With MS1, we obtain for tetragonal Mo3TiTa (space group No. 107) a density of states within about 0.2 eV of the Fermi level of 0.855 states/eV per atom.
Calculations on orthorhombic NbTaSi (space group No. 69) with HISS yield a density of states within about 0.2 eV of the Fermi level of 0.373 states/eV per atom.
Calculations on tetragonal GaHg2AgTe4 (space group No. 121) (biaxially strained by -2.4% in the (001) plane) with BEEF-vdW yield an energy relative to the unstrained cell of 4.385 meV/atom and a mean in-plane stress, positive in tension of -0.849 GPa.
With DFT-HSE06, we obtain for tetragonal Ba2KSbO (space group No. 123) a computed band gap of 0.9 eV.
Calculations on hexagonal Na2Zn2GeSn (space group No. 187) with PET-OMat-S (machine-learned potential) yield a volume of 21 Å³ per atom.
Calculations on Be2HgSSe2 (space group Cmc21) with DFT-PBEsol yield a hole mass (harmonic mean over directions) of 0.412 m_e, a shear modulus (Hill average) of 37.40 GPa, a Young's modulus (Hill average) of 95.79 GPa, a Poisson's ratio (Hill average) of 0.281 and a longitudinal speed of sound in a polycrystal of 4.541 km/s.
With AM05, we obtain for MAX-phase GaTa2C (biaxially strained by -2.4% in the (0001) plane) a volume of 14 Å³ per atom.
With DFT-HSE06, we obtain for ScAu2Al (space group Fm-3m) (remark: doubtful: it includes the strain energy of another functional's geometry) an energy of formation of -0.7 eV per atom.
With MS-B86bl, we obtain for monoclinic CoSi (space group No. 12) (remark: doubtful: it includes the strain energy of another functional's geometry) an energy of formation of -0.5 eV per atom. Experimentally, CoSi (FeSi type, P213) has a formation enthalpy of -24 kcal/mol.
Calculations on tetragonal AuCsC2 (space group No. 131) with PET-MAD-S 1.6 (machine-learned potential) yield a lowest optical phonon at the zone centre (negative if imaginary) of 11.32 cm⁻¹.
With EAM (force field), we obtain for rhombohedral Ag2AuNi (space group No. 160) a volume of 16 Å³ per atom.
Calculations on wurtzite-stannite CdCu2SiS4 (under uniaxial strain of -0.75% in the [010] direction) with DFT-r2SCAN yield a volume of 19 Å³ per atom. In the lab, unstrained CdCu2SiS4 (Pmn21) shows a volume of 19.24 Å³/atom (diffraction).
With DFT-HSE06, we obtain for rhombohedral Sn2Pb3S2Se3 (space group No. 160) (biaxially strained by -1.5% in the (11-20) plane) a volume of 27 Å³ per atom.
With MACE-MPA-0 (machine-learned potential), we obtain for tetragonal Al5PtMg (space group No. 123) a bulk modulus of 94 GPa.
Calculations on rhombohedral Mo3MnS8 (space group No. 166) with r2SCAN+rVV10 yield a density of states within about 0.4 eV of the Fermi level of 0.509 states/eV per atom, a spin polarisation near the Fermi level of 15.02 %, a highest zone-centre vibration of the computed cell of 391.0 cm⁻¹ and a largest spin moment on one atom of 3.029 μB.
Calculations on orthorhombic ordered ZnSe0.25Te0.75 (space group No. 25) with N12 (remark: doubtful) yield a mean electronic relative permittivity of 8.357 and a long-wavelength refractive index (mean over directions) of 2.891.
Calculations on monoclinic SnPd5 (space group No. 5) with PET-OMAD-S (machine-learned potential) yield a bulk modulus of 194 GPa.
With DFT-HSE06, we obtain for TaAl2 (space group P6222) (at 10 GPa) a computed band gap of 0.0 eV.
With DFT-PBEsol, we obtain for trigonal PbCs2F6 (space group No. 164) (P = 6 GPa) (remark: without LO-TO splitting) a top optical phonon of 514 cm⁻¹.
With DFT-PBEsol, we obtain for rhombohedral Sn3AsO4F3 (space group No. 146) an energy of formation of -1.7 eV per atom.
Calculations on rhombohedral Be2KBO3F2 (space group No. 155) with mBJ yield a computed band gap of 10.1 eV. In the lab, it shows an optical gap of 8.43 eV (UV absorption edge).
Calculations on trigonal CrMo2S2Se4 (space group No. 156) (biaxially strained by -1% in the (0001) plane) with LDA+U (remark: not the ground state; doubtful) yield an energy relative to the unstrained cell of 2.862 meV/atom and a mean in-plane stress, positive in tension of -2.353 GPa.
Calculations on orthorhombic Ga2Al3P3Se3 (space group No. 25) with DFT-PBEsol (remark: doubtful) yield a static permittivity of 11.
With DFT-r2SCAN, we obtain for tetragonal Au4SbPBi2 (space group No. 82) a computed band gap of 0.0 eV.
With PET-OMat-S (machine-learned potential), we obtain for trigonal Al2GaP2As (space group No. 156) (P = 2 GPa) a mean lattice thermal conductivity at 300 K of 39.76 W/(m K), a lattice thermal conductivity across the c axis at 300 K of 43.67 W/(m K), a lattice thermal conductivity along the c axis at 300 K of 31.96 W/(m K) and a mean lattice thermal conductivity at 300 K with a single isotope of each element of 40.33 W/(m K).
With DFT-PBEsol, we obtain for tetragonal In4TiSc3 (space group No. 139) an energy of formation of -0.4 eV per atom.
With DFT-PBEsol, we obtain for rhombohedral Zn2AgLa (space group No. 166) an elastic Debye temperature of 200.6 K.
With DFT-PBEsol, we obtain for TiTa2W3N6 (space group P3m1) (remark: doubtful) a resistivity at 300 K of 215 μΩ cm.
With DFT (LDA), we obtain for triclinic Mo4Se5STe2 (space group No. 1) a computed smallest direct gap of 1.141 eV.
Calculations on tetragonal Rh4Cr (space group No. 87) (under uniaxial strain of -1% in the [100] direction) with DFT-PBEsol yield a net moment of 0.3 μB per atom.
Calculations on triclinic PdS2Cl6 (space group No. 2) (P = 4 GPa) with rVV10 yield a computed band gap of 0.9 eV.
Calculations on trigonal Ba3OS2 (space group No. 164) (+2.4% uniaxial deformation along [1-100], cell otherwise fixed) with B1WC yield a computed band gap of 3.1 eV.